zinc-blende SiGe in F-43m, -1% uniaxial strain along [111] by HSE06 → theoretical bandgap energy 1.02 eV; vs measured: Si0.5Ge0.5 (alloy, amorphous): optical gap = 1.45 eV (film, hydrogenated a-Si,Ge:H, about 50 at.% Ge, glow discharge, Tauc plot)
B2 CoFe, -3% [110] uniaxial strain by PBE → volume 11.3 A^3/atom; vs measured: unstrained CoFe (Pm-3m): volume = 11.66 Å³/atom (diffraction)
Pb2SnTiO6 in Pm by PBE → ρ_calc 8.166 g cm⁻³, ⟨dNN⟩ 2.060 Å, lattice parameter a 4.286 Å, b-axis length 4.023 Å, c lattice constant 7.984 Å, angle between the a and c axes of the conventional cell 90.22 °
Hf3ZrO8 in I-42m by PBE → volume 11.4 A^3/atom
Mg2ZnO3 in Immm by PBE → theoretical bandgap energy 2.67 eV
Ta3VO10 in Pm, P = 2.5 GPa by HSE06 → theoretical bandgap energy 2.94 eV
GaIn2SbAs2 in I-4m2 by PBE+D4 → volume 28.8 A^3/atom
Cd2BiAsTe6 in P31m by LDA (remark: doubtful: it includes the strain energy of another functional's geometry) → formation energy per atom 0.00 eV atom⁻¹
B2 CuPd, (001) in-plane biaxial strain of +2%, no out-of-plane cell relaxation by SevenNet-0 (machine-learned potential) (remark: without LO-TO splitting) → highest Γ-point phonon frequency 175 1/cm
Co3Pd2Ni2 in R3m by PET-OMat-S (machine-learned potential) → volume 12.3 A^3/atom
CrTiN2 in P4/mmm, +2.4% [001] uniaxial strain by PBEsol → DOS within ~0.2 eV of EF 0.407 states/eV per atom, mean Fermi velocity ⟨vF⟩ 4.912 10⁵ m/s, spin polarization around the Fermi energy 4.30 %, largest local magnetic moment (spin contribution) 2.332 μB, ΔE vs. the undeformed cell 8.660 meV per atom, uniaxial stress σ (positive in tension) 12.54 GPa
ZrVC2 in P4/mmm by r2SCAN → B0 252 GPa
TiMoSSe3 in P3m1 by PBE+D3(BJ) → formation energy per atom -0.89 eV atom⁻¹
cassiterite (tin dioxide), -1% [001] uniaxial strain by LDA → theoretical bandgap energy 1.15 eV; vs measured: SnO2 (P42/mnm): band gap = 3.5 eV (n-type electrode)
SnPtS4 in C2/m, (100) in-plane biaxial strain of +2%, no out-of-plane cell relaxation by MACE-MPA-0+D3(BJ) (machine-learned potential) → ΔE vs. the undeformed cell 11.26 meV per atom, average in-plane stress (tensile positive) 4.205 GPa
YTe3 (yttrium tritelluride), 2D form by LDA+SOC → DOS within ~0.2 eV of EF 0.290 states/eV per atom